Simulation summary

With HSE06, we obtain for a sheet of ordered Mo0.5W0.5S2 (C2/m, No. 12) (3 layers thick) a theoretical bandgap energy of 1.6 eV. In the lab, Mo0.5W0.5S2 (alloy, P63/mmc) shows a band gap of 2.2 eV (1 layer, 300 K, scanning tunnelling spectroscopy).
Calculations on Zn2SeTe (P3m1) with PET-MAD-S 1.6+D3(BJ) (machine-learned potential) yield a ΔH_f of -0.7 eV/atom.
With r2SCAN, we obtain for the zirconium nickel arsenide ZrNi4As2 (P42/mnm, No. 136) a theoretical bandgap energy of 0.0 eV.
With WC, we obtain for ordered Ba0.5Sr0.5C2N2S2 (C2, No. 5) (remark: doubtful: it includes the strain energy of another functional's geometry) an energy of mixing ΔE_mix (reference states: BaC2N2S2 and SrC2N2S2, both in space group C2/c) of 2.117 meV per atom.
Calculations on ordered CdTe0.5Se0.5 (P-4m2, No. 115) with revPBE+D3(BJ) yield a bulk modulus of 47 GPa.
With SevenNet-l3i5 (machine-learned potential), we obtain for a (110)-oriented CaYAsS surface (P4/mmm, No. 123) (5.7 Å thick layer) a surface energy of 0.5 J/m2.
Calculations on ordered Al0.25In0.75As0.25Sb0.75 (R3m, No. 160) with r2SCAN yield a m_e* of 0.03 m_0.
Calculations on the Co-Ag-Cu compound Co2AgCu (P1, No. 1) with PBEsol yield a net magnetic moment μ of 0.8 μB per atom.
With HSE06@PBE, we obtain for a (10-10)-oriented potassium bismuth sulfide surface (R-3m, No. 166) (7.2 Å thick layer) a theoretical minimum direct band gap of 1.055 eV. When bulk KBiS2 (alloy, Fm-3m) is measured, the band gap is 1.23 eV (diffuse reflectance).
With PBEsol, we obtain for a (010)-oriented WSiC2 surface (Pmn21, No. 31) (19.9 Å thick layer) a minimum atomic pair distance r_min of 1.861 Å.
Calculations on the (0001) surface of MoGaSi (P3212) (6.6 Å film) with PBE yield a theoretical bandgap energy of 0.0 eV.
Calculations on neutral Ag on the Al site (AgAl) in Ag-Al compound AgAl (R-3m, No. 166) (supercell size: 32 atoms) with PBEsol yield a mean radial displacement of the defect's first coordination shell (positive outward) of 0.022 Å and a maximum displacement of a host atom from its unrelaxed position of 0.069 Å.